compound  space group  system  lab value  method  remark  result
ZnTeO4  No. 60  -  -  r2SCAN meta-GGA  -  electron Frohlich coupling 1.45; electron polaron binding 92 meV; electron polaron mass 0.49 m_e; hole Frohlich coupling 3.25; hole polaron binding 208 meV; mean longitudinal polar phonon 63 meV
CaZn2P2  P-3m1  holes  -  r2SCAN with spin–orbit coupling  The undoped crystal's own electrons and holes change the coefficient by 10 μV/K or more up to 10¹⁸ per cm³ at 900 K, and the second set's often at heavier doping and lower temperature too. Those values hang on the gap, and on giving electrons and holes the same relaxation time. r2SCAN usually makes a gap too narrow. HSE06 gives these bands a gap of 1.51 eV  Seebeck coefficient at 600 K (doping 1e+18 per cm³) 561 μV/K; Seebeck coefficient at 600 K (doping 1e+19 per cm³) 365 μV/K; Seebeck coefficient at 600 K (doping 1e+20 per cm³) 187 μV/K; Seebeck coefficient at 600 K (doping 1e+21 per cm³) 62 μV/K
L12 ScPt3  No. 221  -  -  r2SCAN meta-GGA  -  plasma energy 5.0 eV; root mean square Fermi speed 0.45 ×10⁶ m/s; states of both spins at Fermi level 0.75 per eV per atom; electron phonon coupling lambda 0.33; transport electron phonon coupling 0.35; phonon energy below which half of the transport coupling lies 13 meV
SrYO(BO3)  No. 62  at 300 kelvin  -  r2SCAN meta-GGA  -  median free path (heat carriers) 19 nm; median speed (heat carriers) 2.6 km/s; median lifetime (heat carriers) 6.2 ps
SrAl2SiO3N2  P212121  -  -  r2SCAN meta-GGA  signs depend on the cell's orientation  Pockels coefficient (r52) 0.58 pm/V; Pockels coefficient (r41) 0.25 pm/V; Pockels coefficient (r63) 0.17 pm/V
AsO2  No. 2  at 600 kelvin  -  r2SCAN+rVV10  -  median speed (heat carriers along the best direction) 2.1 km/s; median lifetime (heat carriers along the best direction) 5.5 ps
CuAl2O4  No. 141  -  CuAl2O4 (Fd-3m): volume = 9.33 Å³/atom (diffraction)  r2SCAN meta-GGA  -  volume 9.3 Å³/atom
TaPtTe5  Cmcm  electrons  -  r2SCAN with spin–orbit coupling  The undoped crystal's own electrons and holes change the coefficient by 10 μV/K or more up to 10²⁰ per cm³ at 300 K, up to 10²⁰ at 600 K and up to 10²¹ at 900 K, and the second set's often at heavier doping and lower temperature too. Those values, of which some even have their sign reversed, hang on the overlap, and on giving electrons and holes the same relaxation time. r2SCAN can close a real gap  Seebeck coefficient at 900 K (doping 1e+18 per cm³) 9 μV/K; Seebeck coefficient at 900 K (doping 1e+19 per cm³) 9 μV/K; Seebeck coefficient at 900 K (doping 1e+20 per cm³) 10 μV/K; Seebeck coefficient at 900 K (doping 1e+21 per cm³) 16 μV/K